Computed values

compound; space group; system; observed; method; E_form [eV per atom]
ZrCl3; Pnna; -; ZrCl3 (phase not stated): formation enthalpy -171 kcal/mol (298 K); r2SCAN+rVV10; -2.1
FeCr(BO3)2; R32; -; -; r2SCAN+rVV10; -2.4
PON; R32; -; PON (alloy, I-42d): formation enthalpy -371.7 kJ/mol (298 K, high-temperature solution calorimetry in sodium molybdate melt); DFT-PBE; -1.1
Ca2Bi2TeCl5; P-3m1; -; -; r2SCAN+rVV10; -1.9
CaEuZr2O6; Pmc21; -; -; DFT-r2SCAN; -3.6
Mn2Zn; I4/mmm; -; -; DFT-r2SCAN; -0.1
KNa2VO4; Ama2; -; -; DFT-r2SCAN; -2.3
Na2ReN3; Cmc21; -; -; DFT-r2SCAN; -0.4
TlTeBrF6; R3m; -; -; r2SCAN+rVV10; -1.9
Ca2In; Pnma; -; -; DFT-r2SCAN; -0.5
K2TaO3(OH); Cm; -; -; DFT-r2SCAN; -2.4
Mn2RuO6; P42/mnm; -; -; DFT-r2SCAN; -1.7
CsPbBr3; P63mc; -; -; HSEsol; -1.4
LiScPdSi2; I-4m2; NSP calculation; -; DFT-r2SCAN; -0.7
CaMgS2; P63mc; -; -; r2SCANh; -2.0
NiAg7O2; R-3m; -; -; DFT-r2SCAN; -0.3